α-cristobalite GeO2 / DFT (LDA) / atomic volume: 13.7 Å3/atom; vs measured: GeO2 (P42/mnm): volume = 9.26 Å³/atom (diffraction)
Rh2NiCu2Al5 (C2/m), ε_[010] = -1.6%, uniaxial / RPBE / atomic volume: 14.3 Å3/atom
RuMoP (P-62m) / MACE-MPA-0 (machine-learned potential) (remark: doubtful: it relaxed to a cell whose proportions differ from the given one's by over 8%) / atomic volume: 13.5 Å3/atom
Sb2POI (P4/nmm) / DFT-PBEsol / atomic volume: 25.5 Å3/atom
ordered In0.5Ga0.5P0.5As0.5 (Pmm2), ε_biax = +0.5% in the (100) plane / PET-MAD-S 1.6+D3(BJ) (machine-learned potential) / atomic volume: 24.0 Å3/atom
TiWAl6 (P4/mmm) / DFT-r2SCAN / atomic volume: 15.2 Å3/atom
ordered Sn0.1Si0.4Ge0.5 (Cm), ε_[001] = -1%, uniaxial / GFN1-xTB (tight binding) / atomic volume: 23.8 Å3/atom
Ag3Zn3Ge2 (Pmm2), ε_biax = +0.8% in the (001) plane / PET-OMAD-S (machine-learned potential) / atomic volume: 16.2 Å3/atom
VN (P6_3/mmc) / DFT-PBE / atomic volume: 8.6 Å3/atom; vs measured: VN (Fm-3m): volume = 8.82 Å³/atom (293 K, diffraction)
Ge6SSe2Te3 (C2), ε_biax = -1% in the (001) plane / MACE-MPA-0 (machine-learned potential) / atomic volume: 25.2 Å3/atom
Hg2SeTe (R3m) / PET-OMAD-S+D3(BJ) (machine-learned potential) / atomic volume: 30.6 Å3/atom
Co3Ni2Si10 (C2/m), ε_[010] = -1%, uniaxial / MACE-MPA-0 (machine-learned potential) / atomic volume: 13.1 Å3/atom
TaWMoRu (F-43m) / AM05 / atomic volume: 15.4 Å3/atom
ordered In2S1.5Te1.5 (Immm), at 2 GPa / PBE+D3(BJ) / atomic volume: 24.8 Å3/atom
ordered Cd0.5Hg0.5S (P-4m2), ε_[110] = -1%, uniaxial / Stillinger-Weber (force field) / atomic volume: 24.9 Å3/atom
IrMoO5 (Amm2), +3% biaxial strain in the (001) plane / SevenNet-l3i5 (machine-learned potential) / atomic volume: 13.9 Å3/atom